Computed values

r2SCAN with independent particles and HSE06's gap, at 589 nm predicts that CsCdScSe3 (Cmcm) has a birefringence at 589 nm, if that lies below the direct gap of 0.273 and a refractive index at 589 nm, if that lies below the direct gap of 2.56. HSE predicts that silver tantalate (#9) has a calculated least direct gap of 3.28 eV. GGA-PBEsol predicts that BaHg2Tl2 (#129) has an energy of formation of -0.3 eV per atom. In experiments on Rh2P (Fm-3m), the density is 9.13 g/cm³ (cubic). GGA-PBEsol gives Rh2P (Fm-3m) a density of 9.54 g/cm³ and a states at Fermi level of 0.31 per eV per atom. the Bethe-Salpeter equation (on r2SCAN's bands) gives Li2AlO2F (#164) (gap: G0W0) a binding energy of the lowest singlet exciton by the Bethe-Salpeter equation of 0.964 eV, a height of the first bright exciton above the lowest singlet of 0.000 meV, a separation of the lowest singlet from the first that isn't dark of 0.000 meV, a total oscillator strength of the first bright exciton of 8.23 per nm³, a best-polarised oscillator strength of the first bright exciton of 12.3 per nm³ and a height of the lowest singlet exciton above the lowest triplet of 192.3 meV. GGA-PBE gives ThIrC (P42/mmc) a volume of 18 Å³ per atom. rev-vdW-DF2 gives barium metaniobate (#162) a net moment of 0.0 μB per atom. r²SCAN gives Li2CdSb (Fm-3m) a calculated band gap of 0.0 eV. r²SCAN gives K2NiF4-type Rb2MgF4 (I4/mmm) an electronic permittivity by r2SCAN of 2.08. In experiments on CsBa2SnS4Cl (P21/c), the volume is 30.44 Å³/atom (153 K, diffraction). r2SCAN+rVV10 predicts that CsBa2SnS4Cl (#14) has a volume of 31 Å³ per atom. r²SCAN predicts that NiAs-type platinum monobismuthide has a phonon-limited resistivity at 300 K along the best direction of 10.42 μΩ cm, a ratio of the highest to the lowest resistivity by direction of 1.48, a phonon-limited resistivity at 77 K by Ziman's formula in r2SCAN of 2.60 μΩ cm, a rise of the phonon-limited resistivity with temperature at 300 K in r2SCAN of 0.34 % per K, a Drude lifetime of the electrons at 300 K in r2SCAN of 8.1 fs and a plasma energy in r2SCAN of 7.21 eV. r²SCAN predicts that NaSi2BO6 (#1) has a volume of 12 Å³ per atom. r²SCAN gives Rh2B (Pnma) a density of 10.45 g/cm³, an energy above competing phases of 83 meV/atom, a cohesive energy of 5.92 eV/atom and a states at Fermi level of 0.77 per eV per atom. HSE gives BaCu3InS4 (#40) a net moment of 0.0 μB per atom. r2SCAN+rVV10 predicts that NaSrSb (Pnma) has a density-of-states mass of the electrons of 1.35 mₑ, an electron mass in the lightest direction of 0.41 mₑ, an electron mass in the heaviest direction of 1.42 mₑ, an electrons' distance to the next band at their edge of 0.00 eV, a density-of-states mass of the holes of 1.13 mₑ and a hole mass in the lightest direction of 0.46 mₑ. HSE06+D3 gives SnICl (#14) a calculated band gap of 3.4 eV. r²SCAN predicts that CeCdN2 (#166) has a density of 6.38 g/cm³, an energy above competing phases of 176 meV/atom and a cohesive energy of 4.41 eV/atom. r²SCAN gives Ba6WO6(O2)3 (#148) a volume of 18 Å³ per atom. r2SCAN+rVV10 gives PbCdCl4 (#88) a static permittivity of 19. HSE gives Ga2SbP (#115) (remark: without LO-TO splitting) a top optical phonon of 331 cm⁻¹. HSE predicts that Tl2Au2ThTe4 (#12) has a calculated band gap of 0.8 eV. r²SCAN gives Y5AlGe2 (#40) a density of 4.91 g/cm³, an energy above competing phases of 14 meV/atom, a cohesive energy of 4.72 eV/atom and a states at Fermi level of 0.50 per eV per atom. HSE gives YGaSeO6 (#149) a calculated least direct gap of 4.92 eV. linear response in r2SCAN predicts that Ti2InN (#166) has an electron-phonon coupling λ in r2SCAN of 0.61. Experimentally, CsSb (P212121) has a volume of 46.16 Å³/atom (diffraction). r2SCAN+rVV10 predicts that cesium monoantimonide (#19) has a volume of 46 Å³ per atom. HSE predicts that TlBiO2 (Pmm2) has a calculated band gap of 1.7 eV. r2SCAN+rVV10 gives Hg2AlF5·2H2O (I4cm) a volume of 11 Å³ per atom. r2SCAN+D4 predicts that Au4P2S6 (#12) has an energy of formation of -0.1 eV per atom. r²SCAN gives KSn2Ta3O10 (#123) a mean electron mass of 0.59 electron masses. optB86b-vdW predicts that ZnGaTeCl3 (#12) has a volume of 28 Å³ per atom. r²SCAN predicts that CaNiIn2 (#63) has a share of sunlight that a flat surface absorbs of 41 %, a plasmonic quality −ε1/ε2 at 633 nm of 0.00, a reflectance at 633 nm of 48 %, a transmittance of daylight through a film 10 nm thick of 26 %, a contrast of the reflectance between polarisations at 633 nm of 17 points and a mean ε2 of the transitions between bands from 800 to 2500 nm of 26.7. GGA-PBEsol gives MgPdSn (#186) (wavelength: 633, thickness: 10) a chroma C* of 5, a share of sunlight that a flat surface absorbs of 31 %, a share of daylight that a film 10 nm thick passes of 27 % and a width of the hyperbolic range of photon energy of 0.00 eV.